Computed values

O4TiZr (space group P4/nbm, No. 125)
functional: PBEsol0
calculated band gap: 5.25 eV
experiment: O4TiZr (alloy, Pbcn): band gap 3.65 eV (diffuse reflectance at room temperature)

bulk Janus 3R-MoSSe
functional: HSE06@PBE
calculated band gap: 1.12 eV
experiment: MoSSe (P3m1): band gap 1.96 eV (film, 1 layer, 13 K, scanning tunnelling spectroscopy)

BaO6RuSnSr (space group I-4, No. 82)
functional: RPBE
calculated band gap: 0.00 eV

CdCl2(001) surface (space group Pnnm, No. 58), 3.9 Å thin film
functional: HSE06
calculated band gap: 4.68 eV
experiment: bulk CdCl2 (phase not stated): band gap 6.7 eV (35 K, approximate, onset of interband transition above exciton peak, reflectance)

Au3K2, (100) slab, around 7 angstroms thick, outermost gold swapped out for silver
functional: LDA
calculated band gap: 0.00 eV

HfSe4W (space group P1, No. 1)
functional: HSE06
calculated band gap: 0.00 eV

Al2AsP (space group R3m, No. 160)
functional: RPBE
calculated band gap: 1.46 eV

AsGa5InSb5 (space group Cm, No. 8)
functional: PBEsol
calculated band gap: 0.00 eV

Ge2Si2TiZr (space group P2, No. 3)
functional: MS2
calculated band gap: 0.00 eV

CaNa5P3Sr(100) surface (space group I-4m2, No. 119), 7.4 Å thin film
functional: PBEsol
remark: doubtful: the cell's symmetry or starting geometry may have kept it from a lower structure
calculated band gap: 0.00 eV

rutile O2Ti(001) surface, 5.9 Å thin film
functional: HSEsol
calculated band gap: 4.21 eV
experiment: bulk O2Ti (rutile, P42/mnm): band gap 3.0 eV (direct)

Al4CoRu(11-20) surface (space group R-3m, No. 166), 8.1 Å thin film
functional: MS2
calculated band gap: 0.00 eV

As4Ba3Zn2 (space group C2/m, No. 12)
functional: HSE06
calculated band gap: 0.00 eV

Li2NbO6Ta (space group R3, No. 146)
functional: GW (G0W0@PBEsol)
calculated band gap: 5.18 eV

BiSbSe2Te (space group R3m, No. 160), nanosheet, layer count 3
functional: HSE06@PBE
calculated band gap: 1.05 eV
experiment: bulk BiSbSe2Te (alloy, R-3m): band gap 0.26 eV (5 K, onset of infrared transmittance)

zinc-blende CdSe (space group F-43m), (110) surface, 8.6 Å film
functional: BLYP+D3(BJ)
calculated band gap: 1.46 eV
experiment: bulk CdSe (zincblende, F-43m): band gap 1.67 eV

ramsdellite MnO2 (space group Pnma), (001) surface, 9.2 Å film
functional: PBEsol
remark: not the ground state
calculated band gap: 0.29 eV
experiment: bulk MnO2 (β, P42/mnm): band gap 0.26 eV

GeSi5 (space group Imm2), (010) surface, 11.6 Å film, hydrogen-capped
functional: PBE0@PBE
calculated band gap: 2.19 eV

AlGaO3 (space group R-3, No. 148)
functional: HSE06@PBE
calculated band gap: 5.88 eV
experiment: AlGaO3 (alloy, R-3c): band gap 6.45 eV (film, XPS energy-loss onset)

zinc-blende ZnS (space group F-43m), (110) surface, 5.7 Å film
functional: PBEsol
calculated band gap: 2.30 eV
experiment: bulk ZnS (β, F-43m): band gap 3.66 eV

rock-salt AlN(001) surface, 6.1 Å thin film
functional: PBEsol+D3
calculated band gap: 3.44 eV
experiment: bulk AlN (wurtzite, P63mc): band gap 6.23 eV

In3Ga3Sb5P (space group P31m)
functional: PBEsol
calculated band gap: 0.00 eV

wurtzite GaP (space group P63mc), (10-10) surface, 10.1 Å film
functional: PBE0@PBE
calculated band gap: 2.86 eV
experiment: GaP (P63mc): band gap 2.19 eV (nanostructure, film, 10 K, photoluminescence excitation)

GeLa2Ni4Si3 (space group Amm2, No. 38)
functional: LAK
calculated band gap: 0.00 eV

Li3N (space group P6/mmm), (11-20) surface, 12.6 Å film
functional: HSE06@PBE
calculated band gap: 1.64 eV
experiment: bulk Li3N (P6/mmm): band gap 2.2 eV (300 K)

gray As(11-20) surface, 9.5 Å thin film
functional: vdW-DF2
calculated band gap: 0.00 eV
experiment: bulk As (amorphous): band gap 1.18 eV (300 K)

C3NbTa2 (space group P-62m, No. 189)
functional: r2SCAN
calculated band gap: 0.00 eV

SeTe5Zn6(100) surface (space group C2, No. 5), 19.1 Å thin film
functional: PBE
calculated band gap: 1.49 eV

As2Se3 (space group C2/m, No. 12), nanosheet, 1 layer thick
functional: PBE+D3
calculated band gap: 0.81 eV
experiment: bulk As2Se3 (amorphous): optical gap 1.76 eV (Tauc plot)

C14 Al2Zr
functional: PBE
calculated band gap: 0.00 eV
experiment: band gap 0 eV (a metal, no gap)

Hf3Zr2TiC3N3 (space group P31m)
functional: PBE
calculated band gap: 0.00 eV

Cl8MgZn3 (space group P1, No. 1)
functional: r2SCAN
calculated band gap: 4.98 eV